DFT results

AlPd₂Ga (Cmcm, orthorhombic) was studied in LDA (VWN), where its computed VBM–CBM gap equals 0.0 eV.
SnSi₅C₆ (P4̄m2, tetragonal) was studied in LDA, where its computed VBM–CBM gap equals 1.1 eV.
Zr₂AuZn (P4mm, tetragonal) was studied in r2SCAN, where its computed VBM–CBM gap equals 0.0 eV.
Within PBEsol, Ag₂ZnF₄ (I4̄, tetragonal) is found to have a computed VBM–CBM gap of 1.2 eV.
Within LDA, Ni2Te (Cmcm) (+1.5% biaxial strain in the (010) plane, other dimensions held) is found to have a computed VBM–CBM gap of 0.0 eV.
TeO2 (Pmc21) was studied in DD-r2SCANH, where its computed VBM–CBM gap equals 5.1 eV. Experiment gives TeO2 (amorphous) an optical gap of 3.37 eV.
ZnCd₂O₃ (Cmc2₁, orthorhombic) was studied in PBEsol+D3, where its computed VBM–CBM gap equals 0.0 eV.
zinc-blende MgSe (F-43m) (+2.25% biaxial strain in the (111) plane, other dimensions held) was studied in QSGW, where its computed VBM–CBM gap equals 4.7 eV. As measured, unstrained MgSe (zinc blende, F-43m) has a band gap of 4.05 eV (300 K).
KNa₃SiCN₄ (Cm, monoclinic) was studied in DD-r2SCANH, where its computed VBM–CBM gap equals 3.6 eV.
SiGeS₄ (P2₁, monoclinic) was studied in r2SCAN, where its computed VBM–CBM gap equals 2.9 eV.
Pb₄Ge₂S₃Se₃ (C2/m, monoclinic) was studied in LDA (remark: doubtful: the gap is so narrow that the bands may be crossed or inverted), where its computed VBM–CBM gap equals 0.1 eV.
montroydite (HgO) (Pnma) was studied in GW (G0W0 from r2SCAN), where its computed VBM–CBM gap equals 2.7 eV. In experiments on it, the band gap is 1.9 eV (montroydite).
3R-MoSe2 (R3m) (+0.5% uniaxial strain along [1-100]) was studied in LDA, where its computed VBM–CBM gap equals 0.9 eV. Experiment gives MoSe2 (3-layer polytype, R3m) an optical gap of 1.51 eV (nanostructure, 2 layers, photoluminescence).
NaSnIrH₆ (P3m1, trigonal) (on the lattice of NaPbIrH6) was studied in HSE06, where its computed VBM–CBM gap equals 2.2 eV.
Within HSE06, CsRbWF₆ (P3m1, trigonal) (remark: doubtful) is found to have a computed VBM–CBM gap of 1.3 eV.
Ta₂Ti₄CN₂ (C2, monoclinic) was studied in HSE06, where its computed VBM–CBM gap equals 0.0 eV.
Within HSE06, FeSi2 (Fm-3m) (+1% biaxial strain in the (111) plane) is found to have a computed VBM–CBM gap of 0.0 eV. When unstrained FeSi2 (orthorhombic β, Cmce) is measured, the band gap is 0.85 eV (298 K, direct).
CaMg₂Ag₂ (I4/mmm, tetragonal) (+2% biaxial strain in the (100) plane, other dimensions held) was studied in HSE06, where its computed VBM–CBM gap equals 0.0 eV.
Within TM, TaVGe (P4/nmm, tetragonal) is found to have a computed VBM–CBM gap of 0.0 eV.
Within SCAN, Ti₂RuZn (P4/mmm, tetragonal) (+1% uniaxial strain along [001]) is found to have a computed VBM–CBM gap of 0.0 eV.
Within HSE06, MgHg₅Se₂Te₄ (Cm, monoclinic) (at 2 GPa) is found to have a computed VBM–CBM gap of 0.3 eV.
Within HSE06, BaSrBi₂S₅ (Cm, monoclinic) is found to have a computed VBM–CBM gap of 2.1 eV.
Within HSE06, Ag2GaAlS4 (I-4) is found to have a computed VBM–CBM gap of 2.7 eV.
SnGeSb₂Se₅ (R3m, rhombohedral) was studied in MS-PBEl (remark: doubtful: the gap is so narrow that the bands may be crossed or inverted), where its computed VBM–CBM gap equals 0.1 eV.